## orthorhombic CuNi2Ti in Pmmn
r²SCAN+rVV10 results
theoretical VBM–CBM gap: 0.00 eV

## Nd3Ru2B2N3 in I4/mmm
r²SCAN results
remark: 4f levels left out
theoretical VBM–CBM gap: 0.00 eV

## tetragonal S2O5F2 in P-421c
DD-r²SCANH results
theoretical VBM–CBM gap: 11.57 eV

## Hf2CuN in Cmcm
r²SCAN results
theoretical VBM–CBM gap: 0.00 eV

## chalcopyrite CuGaSe2 in I-42d
an optimally tuned hybrid with spin-orbit coupling results
theoretical VBM–CBM gap: 1.43 eV
lab value: band gap 1.7 eV (chalcopyrite)

## orthorhombic Cd3Te2S in Fdd2
G0W0 with spin-orbit coupling results
theoretical VBM–CBM gap: 1.56 eV

## monoclinic ZnBa2Si2O7 in C2/c
HSE06 results
theoretical VBM–CBM gap: 5.92 eV

## rhombohedral Cd4TeS3 in R3m
HSE06+D3 results
theoretical VBM–CBM gap: 0.71 eV

## Sc16Ge15MoO56 in C2/m
HSE06 results
theoretical VBM–CBM gap: 2.11 eV

## rhombohedral AlTc3Y2 in R-3m
r²SCAN results
theoretical VBM–CBM gap: 0.00 eV

## Sb2Se2S in R-3m
HSE06+D3 results
theoretical VBM–CBM gap: 0.00 eV
lab value: Sb2Se2S (alloy, Pnma): band gap 1.25 eV (nanostructure, optical absorption)

## tetragonal BeHg4Te5 in I-4
G0W0 with spin-orbit coupling results
theoretical VBM–CBM gap: 0.41 eV

## rhombohedral HfCl in R-3m
r²SCAN+D4 results
theoretical VBM–CBM gap: 0.00 eV

## cubic BeCd3Te4 in P-43m
DD-RSH-CAM with spin-orbit coupling results
theoretical VBM–CBM gap: 2.10 eV

## orthorhombic GaZnAgTe3 in C222
HSE06 results
theoretical VBM–CBM gap: 1.01 eV

## monoclinic BaSiO3 in P21/c
DD-r²SCANH with spin-orbit coupling results
theoretical VBM–CBM gap: 8.35 eV